First-principles data

* alpha-quartz SiO2: PET-OMat-S+D3(BJ) (machine-learned potential) (remark: without LO-TO splitting) top zone-centre optical mode 1129 cm^-1 [experimental value: highest zone-centre phonon 1157 cm⁻¹ (1.5 K, infrared reflectivity fit)]
* MoN in P63/mmc, No. 194: LDA (remark: without LO-TO splitting) top zone-centre optical mode 628 cm^-1
* SiSn in I-4m2: GGA-PBE (remark: without LO-TO splitting) top zone-centre optical mode 397 cm^-1
* RuAl2 in I4/mmm, No. 139, -1% [100] uniaxial strain: SevenNet-0 (machine-learned potential) (remark: without LO-TO splitting) top zone-centre optical mode 344 cm^-1
* ZnSiN2 in R-3m, No. 166, (0001) in-plane biaxial strain of -2%: GGA-PBE (remark: without LO-TO splitting) top zone-centre optical mode 734 cm^-1
* NbO in Pm-3m, -1% biaxial strain in the (001) plane: MACE-MPA-0 (machine-learned potential) (remark: without LO-TO splitting) top zone-centre optical mode 474 cm^-1
* As2Se3 in C2/m, on the lattice of As2Te3: r²SCAN+D3(BJ) (remark: without LO-TO splitting) top zone-centre optical mode 253 cm^-1
* GaAlAsSb in Pmm2: GGA-PBEsol (remark: without LO-TO splitting) top zone-centre optical mode 343 cm^-1
* w-BN in P63mc, No. 186: r²SCAN (remark: without LO-TO splitting) top zone-centre optical mode 1142 cm^-1 [experimental value: BN (hexagonal, P63/mmc): highest zone-centre phonon 1370 cm⁻¹ (Lorentz oscillator parameters from literature infrared data)]
* Sc2ReO5 in P4/n, No. 85: MACE-MPA-0 (machine-learned potential) (remark: without LO-TO splitting) top zone-centre optical mode 756 cm^-1
* PbFCl-type SrFCl, (001) in-plane biaxial strain of -1.2%: GGA-PBEsol (remark: without LO-TO splitting) top zone-centre optical mode 316 cm^-1
* AuLiGa2 in Fm-3m, No. 225: GGA-PBE (remark: without LO-TO splitting) top zone-centre optical mode 265 cm^-1
* rock-salt InN: GGA-PBE (remark: without LO-TO splitting) top zone-centre optical mode 242 cm^-1 [experimental value: InN (F-43m): highest zone-centre phonon 457 cm⁻¹ (film, Raman scattering)]
* GaAlSb2 in R3m, No. 160, -1.5% [0001] uniaxial strain: GGA-PBEsol (remark: without LO-TO splitting) top zone-centre optical mode 323 cm^-1
* Cs2RbPb3I9 in P-3m1, No. 164: GGA-PBE (remark: without LO-TO splitting) top zone-centre optical mode 119 cm^-1
* TiCrN2 in P-3m1, No. 164: PET-OMat-S (machine-learned potential) (remark: without LO-TO splitting) top zone-centre optical mode 570 cm^-1
* HfRh3 in Pm-3m, No. 221, -3.6% biaxial strain parallel to (001), zero out-of-plane strain: r²SCAN (remark: without LO-TO splitting) top zone-centre optical mode 250 cm^-1
* TaSi2CGe2 in P3m1, No. 156: PET-OMat-S (machine-learned potential) (remark: without LO-TO splitting) top zone-centre optical mode 742 cm^-1
* AgGaO2 in P3m1: MACE-MPA-0 (machine-learned potential) (remark: without LO-TO splitting) top zone-centre optical mode 713 cm^-1 [experimental value: AgGaO2 (3-layer polytype, R-3m): highest zone-centre phonon 674 cm⁻¹ (powder, Raman)]
* A15 Nb3Au: PET-OMat-S (machine-learned potential) (remark: without LO-TO splitting) top zone-centre optical mode 235 cm^-1
* ZrNbSi2 in Pmmm, No. 47, at p = 5 GPa: GGA-PBEsol (remark: without LO-TO splitting) top zone-centre optical mode 407 cm^-1
* Co2ZrSnH6 in Amm2, No. 38: PET-OMat-S (machine-learned potential) (remark: without LO-TO splitting) top zone-centre optical mode 1532 cm^-1
* BaSrZr2O6 in Fm-3m: PET-OMat-S (machine-learned potential) (remark: without LO-TO splitting) top zone-centre optical mode 797 cm^-1
* MoTeSe, isolated sheet: Stillinger-Weber (force field) (remark: without LO-TO splitting) top zone-centre optical mode 378 cm^-1